CsPbF3 (R3c): calculated and measured properties

Lattice constant a: calculated: r²SCAN 6.894 Å; GGA-PBEsol 6.831 Å | expt.: 6.85 Å (neutron powder diffraction); 6.85 Å (diffraction)
Lattice constant c: calculated: GGA-PBEsol 16.11 Å; r²SCAN 16.06 Å | expt.: 16.12 Å (diffraction)
Volume: calculated: LDA 20.27 Å³/atom; r²SCAN 22.08 Å³/atom; PET-MAD-S 1.6 (machine-learned potential) 22.11 Å³/atom; rev-vdW-DF2 22.32 Å³/atom; HSE 22.81 Å³/atom; TPSS 22.91 Å³/atom; PBE0 22.76 Å³/atom; LAK 22.23 Å³/atom; GGA-PBEsol 21.73 Å³/atom; HSE06+D3 21.76 Å³/atom; GGA-PBE 23.29 Å³/atom; r²SCAN+rVV10 21.45 Å³/atom; vdW-DF-cx 22.17 Å³/atom | expt.: 21.84 Å³/atom (diffraction)